Calculated properties

formula, symmetry, system, observed, functional, result
GeOs4Si3, #146, biaxially strained by +1.5% in the (11-20) plane, -, PBEsol, "E_strain 7.722 meV/atom; average in-plane normal stress (+ tensile, − compressive) 6.025 GPa"
BMn2NdP, #63, -, -, PBE, E_form -0.51 eV/atom
In2PSb, #160, constrained to the In2PAs lattice, -, SevenNet-l3i5 (machine-learned potential), lowest zone-center optical phonon frequency (negative if imaginary) 32.89 cm-1
O3SrTi, #38, "ε_[001] = -3%, uniaxial", "unstrained O3SrTi (cubic perovskite, Pm-3m): smallest direct gap 3.75 eV (Γ-Γ)", GW (G₀W₀@LDA), theoretical E_g^dir 3.632 eV
Br4MoN2Si, #38, -, -, HSE06@PBE, theoretical E_g^dir 3.048 eV
Al4Fe4GdZn4, #139, -, -, PBE+U, E_form -0.24 eV/atom
A-type La2O3, -, biaxially strained by -3% in the (11-20) plane, "La2O3 (C-form, Ia-3): optical gap 5.6 eV (film, onset of strong absorption, UV absorption edge)", PBEsol, theoretical E_g^dir 3.867 eV
Fe3Sn, #194, ferromagnetic, "Fe3Sn (P63/mmc): net moment 1.7 μB/atom (at 2 K, by SQUID magnetometry, on a single crystal)", WC, net magnetization 1.63 Bohr magnetons per atom